formula, symmetry, system, theory, remark, result, experiment
TaNbWC₃, No. 156, -, PET-OMAD-S (machine-learned potential), without LO-TO splitting, maximum zone-center phonon frequency (no LO-TO splitting) 690 1/cm, -
CGeSi₆, No. 156, -, PET-MAD-S 1.6 (machine-learned potential), -, volume per atom 17.8 Å^3/atom, -
PtNiSi₂, No. 31, +1.5% biaxial strain in the (010) plane, LDA, -, density of electronic states g(E) within roughly 0.2 eV on either side of the Fermi level 0.302 states/eV per atom, -
Ta₃AlC₂, No. 194, +1% uniaxial strain along [0001], r2SCAN, -, lattice parameter a 3.084 Å; length of lattice vector c 19.39 Å; ρ 12.35 g/cm³; average nearest-neighbour interatomic distance 2.309 Å; shortest Al–neighbor distance in the first coordination shell 2.869 Å; largest Al–ligand distance in the first coordination shell 3.084 Å, "unstrained Ta3AlC2 (P63/mmc): a = 3.1, c = 19.2 Å (293 K, diffraction), density 12.2 g/cm³ (theoretical density from lattice parameters)"
Mg₂HfZrO₆, No. 123, -, MACE-MPA-0 (machine-learned potential), without LO-TO splitting, maximum zone-center phonon frequency (no LO-TO splitting) 864 1/cm, -
CdZn3Te4, Cm, "-2.25% biaxial strain in the (001) plane, other dimensions held", PBEsol, -, reciprocal of the direction-averaged inverse hole effective mass 0.189 m_0; E(ε) − E(0) 11.33 meV/atom; average in-plane stress (tensile positive) -2.718 GPa, -
AgI, F-43m, +3% biaxial strain in the (001) plane, PBE, -, E(ε) − E(0) 3.371 meV/atom; average in-plane stress (tensile positive) 0.495 GPa, -
Cd7S3Se2Te2, Imm2, "+1% biaxial strain in the (010) plane, other dimensions held", Stillinger-Weber (force field), -, E(ε) − E(0) 2.134 meV/atom; average in-plane stress (tensile positive) 1.199 GPa, -
Cu₂CoPtAl₄, No. 65, "+2% biaxial strain in the (100) plane, other dimensions held", PBEsol, -, magnetization M 0.07 μB/atom, -
MoTe₂, -, free-standing 2D crystal, HSE06, -, calculated bandgap energy 1.57 eV, -
TaAlW₅Mo, No. 160, -, r2SCAN, -, volume per atom 16.0 Å^3/atom, -
NaBS₂, No. 26, on the lattice of AgBS2, optB88-vdW, doubtful: the gap is so narrow that the bands may be crossed or inverted, calculated bandgap energy 0.13 eV, -
ZrI₄, No. 215, -, LDA, -, volume per atom 41.8 Å^3/atom, -
Ba₂YCu₃O₈, No. 123, -1% biaxial strain in the (001) plane, PBEsol, -, volume per atom 12.0 Å^3/atom, -
ordered Sn₀.₁Ge₀.₇Si₀.₂, No. 160, -, PET-MAD-S 1.6 (machine-learned potential), -, K0 63 GPa, -
BN, F-43m, -1% biaxial strain in the (001) plane, MACE-MPA-0 (machine-learned potential), -, volume per atom 5.9 Å^3/atom, unstrained BN (F-43m): volume 5.91 Å³/atom (diffraction)
Cu2InAlO4, P-3m1, -, PBEsol, -, lattice parameter a 3.064 Å; length of lattice vector c 11.52 Å; ρ 5.903 g/cm³; average nearest-neighbour interatomic distance 1.892 Å; shortest Cu–neighbor distance in the first coordination shell 1.834 Å; largest Cu–ligand distance in the first coordination shell 1.842 Å, -
orthorhombic tridymite (SiO₂), No. 20, -, SevenNet-0 (machine-learned potential), -, volume per atom 15.8 Å^3/atom, volume 15.08 Å³/atom (diffraction)
ZrVW, Imma, -1.2% biaxial strain in the (010) plane, PBE, -, density of electronic states g(E) within roughly 0.2 eV on either side of the Fermi level 1.152 states/eV per atom; E(ε) − E(0) 4.188 meV/atom; average in-plane stress (tensile positive) -3.227 GPa, -
3C-Ag, -, -, r2SCAN, -, volume per atom 17.3 Å^3/atom, volume 16.87 Å³/atom (diffraction)
CuAl₅, No. 167, -, MACE-MPA-0 (machine-learned potential), -, volume per atom 15.6 Å^3/atom, -
Sr₃CoNb₂O₉, No. 5, -, r2SCAN, -, maximum atom-resolved spin moment 2.700 Bohr magnetons, -
NbRuO₄, No. 65, +1% biaxial strain in the (010) plane, PET-MAD-S 1.6 (machine-learned potential), -, E(ε) − E(0) 4.106 meV/atom; average in-plane stress (tensile positive) 5.729 GPa, -
Cs₄SnS₄, No. 215, -, PBE, -, ΔEf -1.00 eV atom⁻¹, -